First-principles data

[PBE] La3GaBr3 in Pm-3m, cubic: cell volume per atom = 33.2 Å³ per atom [observed: volume = 32.03 Å³/atom (diffraction)]